Calculated properties

TiNb<sub>3</sub>Ru<sub>6</sub>Al<sub>2</sub> (No. 164)
functional: PET-OMat-S (machine-learned potential)
atomic volume: 15.1 Å³/atom

HMnO<sub>2</sub> (No. 14), uniaxial [100] strain of -1.5%
functional: LDA
atomic volume: 6.8 Å³/atom
measured: unstrained HMnO2 (Pnma): volume 8.72 Å³/atom (diffraction)

MoReSSe<sub>3</sub> (No. 156), at p = 4 GPa
functional: PBE+D3(BJ)
atomic volume: 17.7 Å³/atom

Y<sub>2</sub>AlN<sub>3</sub> (No. 164), at p = 8 GPa
functional: r2SCAN+rVV10
atomic volume: 12.0 Å³/atom